MACE-MPA-0+D3(BJ) (machine-learned potential) predicts that Sr2V2O7 in No. 63 has a lowest Γ-point phonon frequency excluding acoustic modes (imaginary reported as negative) of -262.2 cm⁻¹. rev-vdW-DF2 predicts that GeIn4STe6 in No. 164 has a cell volume per atom of 29.3 Å^3/atom. PET-MAD-S 1.6 (machine-learned potential) gives LaY5Bi6 in C2/m (-1.6% uniaxial strain along [100]) a cell volume per atom of 32.3 Å^3/atom. PBEsol+SOC gives Rh2AuGe in No. 225 a DOS near EF (about ±0.2 eV) of 0.604 states/eV per atom and a ⟨vF⟩ of 3.575 10⁵ m/s. HSE06+D3(BJ) gives C4H6N4O3S2 in No. 2 an E_f of -0.33 eV atom⁻¹. SevenNet-0 (machine-learned potential) gives KGaOS in Pmm2 an E_f of -1.25 eV atom⁻¹. BLYP gives Fe5Pd in No. 164 (remark: doubtful: it includes the strain energy of another functional's geometry) an E_f of 0.15 eV atom⁻¹. DFT (r2SCAN) predicts that V2WSi6 in No. 21 (+2% uniaxial deformation along [001], cell otherwise fixed) has a DOS near EF (about ±0.2 eV) of 0.471 states/eV per atom and a uniaxial stress σ (positive in tension) of 8.566 GPa. DFT-PBEsol predicts that Hf6GaSi in No. 187 has an E_f of -0.29 eV atom⁻¹. DFT (LDA) gives LiH3O2 in No. 12 (+1.5% equibiaxial strain in (001), other strain components zero) a total energy per atom referenced to zero strain of 1.125 meV per atom and a mean in-plane stress (negative in compression) of 1.732 GPa. OFR2 predicts that Nb3Mn5Co3Al in No. 156 has a DOS near EF (about ±0.4 eV) of 1.202 states/eV per atom. Measurements on C8H8ClNO6 (P-1) at ambient pressure find a volume of 10.37 Å³/atom (223 K, diffraction). HSE06+D3 predicts that C8H8ClNO6 in No. 2 (external pressure of 6 GPa) has a cell volume per atom of 8.2 Å^3/atom.